Calculated properties

Q: What does GGA-PBEsol give for Nb<sub>8</sub>N<sub>5</sub> (space group #123)?
A: The DOS near E<sub>F</sub> (about ±0.4 eV) is 0.564 states/eV per atom.

Task: estimate the mBJ result for GaScMgO<sub>4</sub> (space group #160) (+0.8% biaxial strain in the (0001) plane).
Answer: calculated minimum direct energy gap 5.385 eV

Task: estimate the vdW-DF-cx result for a sheet of SnVSe<sub>4</sub> (remark: doubtful).
Answer: DOS spin polarization near E<sub>F</sub> 58.88 % and maximum local spin moment 1.033 μ_B

Task: estimate the HSE06@PBE result for erniggliite (Tl<sub>2</sub>As<sub>2</sub>SnS<sub>6</sub>) (+1.5% uniaxial strain along [0001]).
Answer: calculated minimum direct energy gap 1.811 eV
Measurements on unstrained Tl2As2SnS6 (P-3) find a band gap of 1.68 eV (powder, diffuse reflectance).

Task: estimate the RPBE result for Ni2InSb (space group Pmn21) (-3% uniaxial strain along [001]).
Answer: DOS near E<sub>F</sub> (about ±0.2 eV) 0.526 states/eV per atom, strain-induced change in total energy 2.517 meV per atom and uniaxial stress σ (positive in tension) -1.042 GPa

Q: What does PET-OMat-S (machine-learned potential) give for SnPbSTe (space group #123)?
A: The Hill shear modulus is 21.88 GPa, the isotropic Young's modulus in the Voigt–Reuss–Hill (VRH) scheme is 56.67 GPa, the stiffness matrix element C11 is 76.31 GPa, the stiffness matrix element C12 is 50.18 GPa, the stiffness matrix element C13 is 13.60 GPa and the stiffness matrix element C33 is 107.0 GPa.

Q: What does r²SCAN give for cubic La<sub>2</sub>O<sub>3</sub> (space group #206)?
A: The electron effective mass is 0.69 m0.

Q: What does r²SCAN give for HfSe<sub>2</sub> (space group #14)?
A: The softest optical mode frequency at q = 0 (negative if unstable) is 51.51 cm-1.

Q: What does PET-OMat-S (machine-learned potential) give for WO<sub>3</sub> (space group #129) (-0.75% biaxial strain in the (001) plane)?
A: The V/N is 14.2 Å³ per atom.
Experiment gives unstrained WO3 (P4/nmm) a volume of 13.83 Å³/atom (diffraction).

Task: estimate the PBE+D3(BJ) result for MoTaS<sub>2</sub>Se<sub>2</sub> (space group #156) (-2.25% biaxial strain in the (0001) plane).
Answer: calculated E<sub>g</sub> 0.00 eV

Task: estimate the BLYP result for Nb4CN3 (space group Cm) (remark: doubtful: it includes the strain energy of another functional's geometry).
Answer: ΔE vs. Cmm2 order -1.163 meV per atom

Q: What does PET-MAD-S 1.6 (machine-learned potential) give for GePb<sub>2</sub>C<sub>2</sub>Sn (space group #156)?
A: The compression modulus is 66 GPa.

Task: estimate the revPBE result for K4SnO4 (space group P-1) (remark: doubtful: it includes the strain energy of another functional's geometry).
Answer: ΔE<sub>f</sub> -1.39 eV atom⁻¹

Task: estimate the AM05 result for SnBi<sub>2</sub>CaO<sub>6</sub> (space group #148) (-1.5% biaxial strain in the (0001) plane).
Answer: electron effective mass 0.54 m0

Task: estimate the GGA-PBEsol result for TaWC2 (space group R-3m) (+0.8% uniaxial strain along [1-100]).
Answer: V/N 10.6 Å³ per atom

Task: estimate the r2SCAN+rVV10 result for MoSeTe (space group #187) (+4.5% shear strain between [11-20] and [0001]).
Answer: strain-induced change in total energy 2.346 meV per atom and tangential stress 0.682 GPa

Task: estimate the GGA-PBEsol result for hcp Zn (space group P63/mmc) (at 10 GPa).
Answer: V/N 13.0 Å³ per atom
As measured, Zn (P63/mmc) at ambient pressure has a volume of 15.21 Å³/atom (diffraction).

Task: estimate the GGA-PBEsol result for SnSrLi<sub>2</sub>S<sub>4</sub> (space group #121) (+1.2% uniaxial strain along [100]).
Answer: softest optical mode frequency at q = 0 (negative if unstable) 94.44 cm-1, average electronic part of the relative permittivity 5.367 and long-wavelength refractive index n<sub>∞</sub> averaged over polarisation directions 2.317

Task: estimate the GGA-PBE result for NbTiGe<sub>2</sub>Si<sub>2</sub> (space group #5).
Answer: ΔE<sub>f</sub> -0.44 eV atom⁻¹

Q: What does GGA-PBEsol give for ZnMg<sub>3</sub>Se<sub>4</sub> (space group #65)?
A: The density ρ is 4.775 g/cm³, the ⟨d<sub>NN</sub>⟩ is 2.680 angstrom, the lattice parameter along the a axis is 7.637 angstrom, the b-axis lattice constant is 10.84 angstrom, the unit-cell parameter c is 3.816 angstrom and the mean distance between the selenium site and the 6 closest atoms is 2.703 angstrom.

Q: What does GGA-PBE give for Pb4Te3S (space group Cmmm)?
A: The V/N is 31.3 Å³ per atom.

Q: What does PBE+D3(BJ) give for Se<sub>5</sub>O (space group #5)?
A: The ΔE<sub>f</sub> is -0.03 eV atom⁻¹.

Task: estimate the rev-vdW-DF2 result for Sn2SeTe3 (space group P3m1).
Answer: density ρ 6.322 g/cm³, ⟨d<sub>NN</sub>⟩ 2.979 angstrom, lattice parameter along the a axis 4.078 angstrom, unit-cell parameter c 12.76 angstrom and mean distance between the tin site and the 6 closest atoms 3.075 angstrom

Task: estimate the MACE-MPA-0 (machine-learned potential) result for HfTaN (space group #129) (remark: without LO-TO splitting).
Answer: highest phonon wavenumber at q = 0 (without LO–TO splitting) 414 cm-1

Task: estimate the GGA-PBE result for TiMg<sub>2</sub>GeO<sub>6</sub> (space group #146) (+1% biaxial strain in the (0001) plane) (remark: doubtful).
Answer: hole effective mass (harmonic mean over directions) 1.843 m0

Task: estimate the PET-OMat-S (machine-learned potential) result for Al<sub>2</sub>In<sub>4</sub>P<sub>3</sub>As<sub>3</sub> (space group #25) (-3% biaxial strain in the (001) plane).
Answer: V/N 25.1 Å³ per atom

Task: estimate the GGA-PBEsol result for Cd2ZnTe3 (space group I-4m2) (-3% uniaxial strain along [001]).
Answer: electron effective mass 0.06 m0

Task: estimate the GGA-PBEsol result for Al<sub>6</sub>Se<sub>7</sub> (space group #11).
Answer: lattice parameter along the a axis 8.732 angstrom, b-axis lattice constant 3.773 angstrom, unit-cell parameter c 16.54 angstrom, density ρ 4.427 g/cm³, ⟨d<sub>NN</sub>⟩ 2.531 angstrom and cell angle beta (conventional cell) 100.4 deg

Task: estimate the GGA-PBEsol result for ZrTi4N5 (space group Immm) (at 3 GPa).
Answer: DOS near E<sub>F</sub> (about ±0.2 eV) 0.387 states/eV per atom

Q: What does GGA-PBEsol give for Al4PSbAs2 (space group I-4) (+0.8% biaxial strain in the (110) plane)?
A: The hole effective mass (harmonic mean over directions) is 0.238 m0, the strain-induced change in total energy is 1.281 meV per atom and the avg. in-plane stress (+ = tension) is 1.116 GPa.

Task: estimate the GGA-PBE result for NiO (space group #166) (-1.5% biaxial strain in the (0001) plane).
Answer: magnetic moment 0.00 μB per atom

Q: What does EAM (force field) give for Co<sub>6</sub>MoTi (space group #123) (remark: without LO-TO splitting)?
A: The highest phonon wavenumber at q = 0 (without LO–TO splitting) is 320 cm-1.